1. tetragonal Rb2ZnSnTe4 in I-42m, uniaxial strain ε = -0.5% along [001]: hybrid DFT (HSE06) computed minimum direct energy gap 1.929 eV, orientationally averaged effective hole mass (harmonic average) 0.680 mₑ, ΔE vs. the undeformed cell 0.151 meV per atom, stress along the uniaxial loading direction (positive for tension) -0.237 GPa
2. cubic PbTi2SnO6 in Fm-3m: hybrid DFT (HSE06) formation energy -2.32 eV/atom
3. rhombohedral ordered CdSe0.8Te0.2 in R3m: PET-MAD-S 1.6 (machine-learned potential) atomic volume 30.1 Å³ per atom
4. TiTe3 in P4/mmm, on the lattice of SnTe3: HSE12s highest spin moment of any atom 1.680 μ_B
5. rhombohedral Pt2Cu3Al2 in R3m: PET-OMAD-S (machine-learned potential) atomic volume 13.5 Å³ per atom
6. orthorhombic CaZrO3 in Pnma, +0.8% uniaxial strain along [010]: CAM-B3LYP computed energy gap 8.88 eV
7. orthorhombic SbInO3 in Pnma, +2.4% shear, axes [010] and [001]: DFT (PBEsol) ΔE vs. the undeformed cell 1.792 meV per atom, shear stress σs 1.782 GPa
8. trigonal Pb5ZnSTe5 in P3m1: hybrid DFT (HSE06) atomic volume 41.0 Å³ per atom
9. monoclinic CaFeOSe in P21: DFT (PBEsol) highest spin moment of any atom 3.045 μ_B [observed: CaFeOSe (Cmc21): ordered moment 3.52 μB (for Fe, 5 K, powder neutron diffraction)]
10. trigonal ordered Cd0.25Mg0.5Zn0.25S in P3m1: SevenNet-l3i5 (machine-learned potential) arithmetic mean of the Voigt and Reuss shear moduli 19.21 GPa, Young's modulus E in the Hill approximation 51.84 GPa, elastic stiffness constant C11 83.71 GPa, elastic stiffness constant C12 46.08 GPa, elastic stiffness constant C13 40.10 GPa, elastic stiffness constant C33 96.19 GPa
11. monoclinic ordered In0.25Al0.75N in Pm, (001) in-plane biaxial strain of +2%: HSE06@PBE computed energy gap 3.22 eV
12. triclinic InPS2Se2 in P1: hybrid DFT (HSE06) computed energy gap 3.05 eV
13. tetragonal Ba2Zn7Ga in P-4m2: optPBE-vdW atomic volume 23.1 Å³ per atom
14. NiFe3 in R-3m: DFT (LDA) (remark: doubtful: it includes the strain energy of another functional's geometry) formation energy 0.06 eV/atom
15. RbPrCdSe3 in Cmcm: HISS net spin moment 0.33 Bohr magnetons per atom
16. monoclinic Cu2CdSiSe2Te2 in C2, -3% strain along the [001] axis, no transverse cell relaxation: DFT (PBEsol) computed energy gap 0.42 eV
17. MnFe3PdPt5 in Pmm2, on the lattice of MnFe3PdNi5: DFT (LDA) (remark: doubtful) net spin moment 0.42 Bohr magnetons per atom
18. tetragonal CrCo6Sn in P4/mmm: DFT (PBEsol) (remark: doubtful) formation energy 0.05 eV/atom
19. trigonal InGaAlN3 in P3m1: PET-MAD-S 1.6 (machine-learned potential) elastic stiffness constant C44 71.23 GPa, Poisson's ratio (Hill) 0.285, empirically estimated Vickers hardness 13.30 GPa, longitudinal acoustic velocity (polycrystalline average) 7.197 km/s, transverse sound velocity vt of the polycrystalline aggregate 3.944 km/s, θD^el 565.8 K
20. monoclinic ordered Rb1.5Na0.5AuP in Pm: hybrid DFT (HSE06) computed minimum direct energy gap 1.426 eV
21. tetragonal La2RhIn4Ge2 in I4/mmm: MACE-MPA-0 (machine-learned potential) lowest zone-center optical phonon frequency (negative if imaginary) 50.57 cm⁻¹
22. MgCoAl4O8 in F-43m: MACE-MPA-0 (machine-learned potential) bulk modulus 187 GPa
23. tetragonal LuZn4 in I4/mmm: DFT (PBEsol) atomic volume 16.2 Å³ per atom
24. monoclinic Pd6Cu in C2/m: GFN1-xTB (tight binding) atomic volume 15.4 Å³ per atom